{"compound": "AuInSn3", "space_group": "Cc", "method": "r2SCAN", "volume [Å³/atom]": 25.2}
{"compound": "Ti3YN", "space_group": "#221", "method": "PBEsol", "density of states within about 0.2 eV of the Fermi level [states/eV per atom]": 1.147}
{"compound": "Zn4Ta2O9", "space_group": "#165", "system": "(10-10) in-plane biaxial strain of +2%", "method": "LDA", "volume [Å³/atom]": 10.8}
{"compound": "Sr4MgHf3O10", "space_group": "#119", "method": "PBEsol", "density [g/cm³]": 5.972, "mean distance to the nearest neighbour [Å]": 2.283, "lattice constant a [Å]": 4.066, "lattice constant c [Å]": 36.00, "mean distance from the Hf site to its first shell of neighbours [Å]": 2.036}
{"compound": "HfZr2TiO8", "space_group": "#121", "system": "(110) in-plane biaxial strain of -3%", "method": "PBEsol", "energy relative to the unstrained cell [meV/atom]": 11.11, "mean in-plane stress, positive in tension [GPa]": -6.547}
{"compound": "AlBNAs", "space_group": "P-6m2", "method": "PBE+D3(BJ)", "density [g/cm³]": 3.463, "mean distance to the nearest neighbour [Å]": 1.880, "lattice constant a [Å]": 3.257, "lattice constant c [Å]": 6.615, "mean distance from the As site to its 3 nearest neighbours [Å]": 1.880}
{"compound": "ilmenite-type ZnSnO3", "space_group": "#148", "method": "PBE", "lattice constant a [Å]": 5.378, "lattice constant c [Å]": 14.29, "density [g/cm³]": 6.458, "mean distance to the nearest neighbour [Å]": 2.058, "lab value": "a = 5.284, c = 14.091 Å (ilmenite, powder X-ray diffraction)"}
{"compound": "L12 FePt3", "space_group": "#221", "method": "PBEsol", "remark": "not the ground state", "bulk modulus [GPa]": 259}
{"compound": "W2GeSi3", "space_group": "C2/m", "method": "LDA (VWN)", "density of states within about 0.4 eV of the Fermi level [states/eV per atom]": 0.166}
{"compound": "HfSnO4", "space_group": "P21212", "method": "PBE", "calculated band gap [eV]": 2.80}
{"compound": "tetragonal ZrO2", "system": "under uniaxial strain of +1.5% in the [001] direction", "method": "PBEsol", "remark": "without LO-TO splitting", "highest zone-center phonon frequency [cm-1]": 639, "lab value": "unstrained ZrO2 (tetragonal, P42/nmc): highest zone-centre phonon 648 cm⁻¹ (powder, Raman spectroscopy)"}
{"compound": "Hg2SSe", "space_group": "#156", "system": "+2.4% equibiaxial strain in (0001), other strain components zero", "method": "LDA", "energy relative to the unstrained cell [meV/atom]": 12.85, "mean in-plane stress, positive in tension [GPa]": 3.075}
{"compound": "Ba2SrTi3O9", "space_group": "#8", "system": "(001) in-plane biaxial strain of +1%", "method": "PBE", "volume [Å³/atom]": 13.2}
{"compound": "Ge2ZrSnO6", "space_group": "#123", "method": "HSE06@PBE", "calculated band gap [eV]": 2.89}
{"compound": "Ga3P2As", "space_group": "P3m1", "method": "PBEsol", "formation energy [eV/atom]": -0.37}
{"compound": "Sn2GeSiO8", "space_group": "#35", "method": "revPBE", "remark": "doubtful: it includes the strain energy of another functional's geometry", "formation energy [eV/atom]": -1.57}